{"compound": "Ga3MgO", "space_group": "No. 221", "method": "DFT-LDA", "mean atomic volume [Å³ per atom]": 16.7}
{"compound": "ordered In0.8Al0.2P0.4Sb0.6", "space_group": "No. 160", "method": "PET-OMAD-S (machine-learned potential)", "lowest ω_opt(Γ) (< 0 if imaginary) [1/cm]": 27.74}
{"compound": "NNi3Sn", "space_group": "No. 221", "system": "+3% (111) biaxial strain, out-of-plane dimension fixed", "method": "GGA-PBEsol", "remark": "without LO-TO splitting", "maximum zone-center phonon frequency (no LO-TO splitting) [1/cm]": 428}
{"compound": "Sc6YGaO12", "space_group": "R-3", "method": "SevenNet-l3i5+D3(BJ) (machine-learned potential)", "polycrystalline shear modulus in the Voigt-Reuss-Hill approximation [GPa]": 69.24, "Hill Young's modulus E_H [GPa]": 183.5, "elastic constant C11 [GPa]": 279.7, "elastic constant C12 [GPa]": 109.8, "elastic constant C13 [GPa]": 141.1, "elastic constant C33 [GPa]": 231.9}
{"compound": "MoNi2Pt", "space_group": "No. 25", "method": "GAM", "average DOS within approximately ±0.2 eV of the Fermi level [states/eV per atom]": 0.987, "mean Fermi velocity ⟨v_F⟩ [10⁵ m/s]": 3.047, "structural energy difference relative to the I-4m2 form [meV per atom]": 53.48}
{"compound": "cubic caesium cadmium chloride", "system": "biaxially strained by +1.5% in the (001) plane", "method": "SevenNet-0+D3(BJ) (machine-learned potential)", "mean atomic volume [Å³ per atom]": 30.0, "measured": "unstrained CsCdCl3 (Pm-3m): volume = 28.12 Å³/atom (diffraction)"}
{"compound": "PdRuZr4", "space_group": "No. 123", "method": "GGA-PBEsol", "average DOS within approximately ±0.2 eV of the Fermi level [states/eV per atom]": 0.805, "polycrystalline shear modulus in the Voigt-Reuss-Hill approximation [GPa]": 59.06, "Hill Young's modulus E_H [GPa]": 155.6, "elastic constant C11 [GPa]": 239.5, "elastic constant C12 [GPa]": 96.61, "elastic constant C13 [GPa]": 110.5}
{"compound": "Ba2O6TaTl", "space_group": "No. 225", "method": "r²SCAN", "remark": "without LO-TO splitting", "maximum zone-center phonon frequency (no LO-TO splitting) [1/cm]": 807}
{"compound": "half-Heusler AsHfRh", "method": "PBEsol on HSE06 bands with spin–orbit coupling", "300 K electron mobility averaged over x, y and z [cm²/Vs]": 415.6, "hole mobility μ_h at 300 K (averaged over directions) [cm²/Vs]": 227.8}
{"compound": "GaHfRh4Zn2", "space_group": "No. 123", "method": "SCAN", "mean atomic volume [Å³ per atom]": 14.0}
{"compound": "ordered SrSi0.5Ge0.5O3", "space_group": "No. 225", "method": "GGA-PBEsol", "formation energy [eV per atom]": -2.61}
{"compound": "CaGa2S2Te2", "space_group": "No. 5", "method": "HISS", "mean atomic volume [Å³ per atom]": 29.0}